{"compound": "BaTa2O6", "space_group": "C2/m", "measured": "BaTa2O6 (orthorhombic): band gap = 4.1 eV", "method": "HSE06", "computed bandgap energy [eV]": 5.6}
{"compound": "Y2Rh5P2", "space_group": "P4/mmm", "method": "HSE06", "V/N [Å3/atom]": 16}
{"compound": "CsSnH", "space_group": "P21/m", "method": "PBEsol", "electron effective mass [m₀]": 0.18}
{"compound": "Sr2Mg2ZnHg3Si4", "space_group": "P1", "system": "Cm order with 39% unlike pairs", "method": "r2SCAN", "V/N [Å3/atom]": 22}
{"compound": "Zr6FeIn5", "space_group": "Immm", "method": "PBEsol", "heat of formation [eV atom⁻¹]": -0.3}
{"compound": "Mg2PdO4", "space_group": "Cmmm", "method": "HSE06", "electron effective mass [m₀]": 0.71}
{"compound": "HfSeTe", "space_group": "C2", "method": "r²SCAN+D3(BJ)", "volumetric mass density [g/cm³]": 7.344, "mean nearest-neighbor separation [Å]": 2.657, "a-axis lattice constant [Å]": 12.95, "lattice parameter b [Å]": 7.332, "c [Å]": 3.839, "angle β between the conventional lattice vectors a and c [degrees]": 107.2}
{"compound": "ZrTiC", "space_group": "R3m", "method": "PBEsol", "computed bandgap energy [eV]": 0.0}
{"compound": "MnHfF6", "space_group": "Fm-3m", "system": "spins tetrahedral", "method": "LDA", "computed bandgap energy [eV]": 2.2}
{"compound": "Ba3La6CoRu2", "space_group": "P-31m", "method": "HSE06", "density of states N(E) averaged over approximately E_F ± 0.4 eV [states/eV per atom]": 0.830}
{"compound": "C10H16N2O2", "space_group": "P-1", "system": "at 0.5 GPa", "measured": "C10H16N2O2 (P-1) at ambient pressure: volume = 8.25 Å³/atom (150 K, diffraction)", "method": "vdW-DF-cx", "V/N [Å3/atom]": 8}
{"compound": "B2 PdCu", "method": "PBEsol", "B_0 [GPa]": 189}
{"compound": "MgCdHg2Se4", "space_group": "Pmm2", "method": "r2SCAN", "V/N [Å3/atom]": 29}
{"compound": "Zr4Ti2VBi", "space_group": "Amm2", "method": "r2SCAN", "volumetric mass density [g/cm³]": 7.272, "mean nearest-neighbor separation [Å]": 2.930, "a-axis lattice constant [Å]": 3.875, "lattice parameter b [Å]": 9.119, "c [Å]": 9.312, "average distance from the V site to its 14 nearest neighbors [Å]": 3.163}
{"compound": "V3NiN", "space_group": "Pm-3m", "system": "on the lattice of V3PtN", "method": "PBEsol", "largest local spin magnetic moment μ_spin [μB]": 0.000, "Voigt-Reuss-Hill Poisson ratio ν_VRH": 0.302, "aggregate compressional wave velocity V_P [km/s]": 7.186, "transverse sound velocity v_t of the polycrystalline aggregate [km/s]": 3.828, "elastic Debye temperature θ_D [K]": 560.1}
{"compound": "BeZn3TeS3", "space_group": "Imm2", "system": "Cm order with 42% unlike pairs", "method": "r2SCAN", "heat of formation [eV atom⁻¹]": -0.8}